Computed values

Formula; Space group; Case; Theory; Remark; Result; experimental value
Zr4Zn2InGa; Cmmm; -; DFT-PBEsol; -; "density 7.519 g/cm³; mean distance to the nearest neighbour 2.942 Å; mean distance from In to its 12 nearest neighbours 3.000 Å; mean distance from Ga to its 12 nearest neighbours 2.973 Å"; -
ZrV7C4S4; C2/m; close pair; hybrid DFT (HSE06); doubtful: it includes the strain energy of another functional's geometry; interaction energy of the pair (negative for attraction) -0.309 eV; -
V2MnCa2O8; #12; -; DFT-PBEsol; -; volume 11.5 Å³ per atom; -
Mg2B; #164; -; DFT-PBEsol; -; volume 15.7 Å³ per atom; -
Al3Cu2Rh; #123; silicon-on-aluminum substitution (next to 6 Al, 4 Cu and 4 Rh), 1 in every 12 substituted; r²SCAN+SOC; -; density of states within about 0.4 eV of the Fermi level 0.319 states/eV per atom; -
two-layer pseudowollastonite (monocalcium silicate); #15; chromium-on-silicon substitution (site 2 of 2), 1 in every 6 substituted; hybrid DFT (HSE06); -; "calculated widest gap near the Fermi level 3.765 eV; calculated gap between filled and empty levels 3.765 eV; net spin moment of the cell 2 μB"; -
MnTiSb; #62; -; r²SCAN+rVV10; doubtful; net magnetic moment 0.68 μB per atom; -
(001)-oriented ScY4La4 surface; #139; 5.1 Å thick film; r²SCAN+SOC; doubtful: it includes the strain energy of another functional's geometry; surface energy 0.84 J/m²; -
Ca9Sn3O2; P-3m1; neutral Sn vacancy (site 2 of 2), 28-atom cell; DFT-PBEsol; doubtful: the moment doesn't fit the electron count, so bands are partly filled on this k-mesh; "net spin moment of the cell 1.75 μB; largest spin moment on one atom 0.061 μB"; -
PdPtHfSc; #216; neutral platinum on the hafnium site, 32 atoms per supercell, pure elements as reference; r²SCAN+SOC; doubtful: it includes the strain energy of another functional's geometry; formation energy -0.97 eV; -
Sn4Ge5Si7; #156; carbon-on-silicon substitution (site 5 of 7), 1 in every 21 substituted; WC; doubtful: it includes the strain energy of another functional's geometry; substitution energy 2.71 eV; -
(100)-oriented actinium oxychloride surface; #129; 4.2 Å thick film; DFT-PBEsol; -; surface energy 0.57 J/m²; -
Rh3CuAl2; P4/mmm; neutral Cu vacancy, 24-atom cell; DFT-PBEsol; -; density of states within about 0.4 eV of the Fermi level 0.669 states/eV per atom; -
orthorhombic LaGaO3; Pnma; Y substituting for La, 25% Y; B3PW91; -; "calculated widest gap near the Fermi level 5.719 eV; calculated gap between filled and empty levels 5.719 eV"; undoped LaGaO3 (Pnma): band gap 4.4 eV
CoNiAl6; R3m; -; MACE-MPA-0 (machine-learned potential); -; lowest optical phonon at the zone centre (negative if imaginary) 53.13 cm⁻¹; -
(001)-oriented VTi4N4 surface; #87; 4.2 Å thick film; TM; -; work function 2.96 eV; -
AlPtCa; #62; -; hybrid DFT (HSE06); doubtful: it includes the strain energy of another functional's geometry; formation energy -1.03 eV per atom; -
Ga4Pt6La; #187; -; DFT (r2SCAN); -; density of states within about 0.4 eV of the Fermi level 0.394 states/eV per atom; -
RuAgCsBrCl5; #1; -; TASK; -; net magnetic moment 0.22 μB per atom; -
NiRu5Nb4; #12; -; DFT-PBEsol; -; formation energy -0.21 eV per atom; -
Ta3MoAs4P4; Cm; neutral Ta vacancy (next to 5 As, 3 P and 3 Ta), 36-atom cell; SCAN+rVV10; -; density of states within about 0.4 eV of the Fermi level 0.316 states/eV per atom; -
Ti3Cu2O8; #12; neutral titanium-site vacancy (site 2 of 2), 26 atoms per supercell, pure elements as reference; r²SCAN+D3(BJ); "not the ground state; doubtful: it includes the strain energy of another functional's geometry"; formation energy 13.76 eV; -
YLiB4H16; #111; neutral fluorine at an interstitial site, supercell size: 44 atoms; RS-DDH; -; "calculated widest gap near the Fermi level 6.774 eV; calculated gap between filled and empty levels 1.404 eV; net spin moment of the cell 1 μB; largest spin moment on one atom 0.058 μB"; -
CuMnBiSe3; P21/m; (010) surface, 3.9 Å film; HISS; not the ground state; electron affinity 4.08 eV; -
HgMg3Se4; #215; thallium-on-mercury substitution, 1 in every 4 substituted; DFT (r2SCAN); -; substitution energy 0.47 eV; -
SnNi2BaSb; #129; neutral barium-site vacancy, 30 atoms per supercell, pure elements as reference; PET-MAD-S 1.6 (machine-learned potential); -; formation energy 3.55 eV; -
Sr4SbAs; #123; barium-on-strontium substitution, 1 in every 16 substituted; r²SCAN+D3(BJ)+SOC; -; density of states within about 0.4 eV of the Fermi level 0.472 states/eV per atom; -
Rb3SF; #221; -; PET-MAD-S 1.6+D3(BJ) (machine-learned potential); -; bulk modulus 26 GPa; -
(001)-oriented AlIr4 surface; #87; 9.6 Å thick film; DFT-PBEsol; -; density of states within about 0.2 eV of the Fermi level 0.931 states/eV per atom; -
TaMo2MnRu2; I4/mmm; -; DFT (r2SCAN); -; formation energy 0.08 eV per atom; -
strontium dioxide; #63; -; PBE0; -; "calculated widest gap near the Fermi level 5.187 eV; calculated gap between filled and empty levels 5.187 eV"; -
AgRhTi4; #123; -; hybrid DFT (HSE06); -; calculated band gap 0.00 eV; -